DFT results

Q: What does HSE06@PBE give for the ordered Zn₀.₅Cd₀.₅Se(11-20) surface (space group R3m, #160) (6.2 Å film)?
A: The calculated energy band gap is 2.54 eV.
When bulk Zn0.5Cd0.5Se (alloy, F-43m) is measured, the band gap is 2.1 eV (experimental value quoted from Adachi's 2009 compilation).